Computed values

Formula	Symmetry	Case	observed	Theory	Volume [Å³/atom]
CaZn3Al	I4mm, no. 107	-	-	hybrid DFT (HSE06)	19.8
SnCo3Ge2	P6/mmm, no. 191	-	-	DFT (PBEsol)	14.2
Heusler LiAg2In	Fm-3m, no. 225	-	volume = 17.72 Å³/atom (diffraction)	HISS	18.0
WZr2TiN2	Amm2, no. 38	-	-	DFT (PBEsol)	13.8
Sc2PN	P4/mmm, no. 123	external pressure of 1.5 GPa	-	DFT (PBEsol)	14.6
ordered Ga0.125Al0.875N	Cmmm, no. 65	+2% (001) biaxial strain	-	DFT (r2SCAN)	8.7
Zn5CdO6	R32, no. 155	-	-	DFT (r2SCAN)	12.0
Nb3V3C5N	P4/mmm, no. 123	-	-	DFT (r2SCAN)	10.2
KNa2InCl6	R-3, no. 148	-	-	DFT (PBEsol)	27.8
In2AlGaN2Sb2	Pm, no. 6	-	-	DFT (PBEsol)	21.7
Co2PdNi2	C2/m	-	-	DFT (r2SCAN)	11.6
Y2Cu2Te	P-6m2, no. 187	-	-	r²SCAN+rVV10	22.9
Pb2HfZrO6	P1, no. 1	-	-	SevenNet-0 (machine-learned potential)	14.8
Hf2TiN3	Immm, no. 71	-	-	HISS	10.8
trigonal barium disilicide	-	+1.5% (10-10) biaxial strain	unstrained BaSi2 (P-3m1): volume = 25.20 Å³/atom (diffraction)	r²SCAN+rVV10+SOC	25.7
CrB-type strontium monosilicide	-	-	volume = 27.64 Å³/atom (diffraction)	PET-OMAD-S (machine-learned potential)	26.7
Cs2KBr3	P-3m1, no. 164	-	-	hybrid DFT (HSE06)	45.2
CaGa2Si2	P63/mmc, no. 194	-	-	DFT-LDA	20.0
MnAg2AuS4	I-42m, no. 121	+0.5% (001) biaxial strain	-	DFT (r2SCAN)	21.6
Ba2CdWO6	I4/m, no. 87	external pressure of 6 GPa	-	DFT (r2SCAN)	14.0
LiZrRhSn	F-43m, no. 216	-	-	hybrid DFT (HSE06)	16.5
W2Ru3Ir3	Amm2, no. 38	-	-	DFT (r2SCAN)	14.2
Cu2CdSnS2Se2	C2, no. 5	-0.75% (001) biaxial strain	-	DFT (PBEsol)	22.1
Mg4MoTeO10	Amm2, no. 38	-	-	hybrid DFT (HSE06)	12.0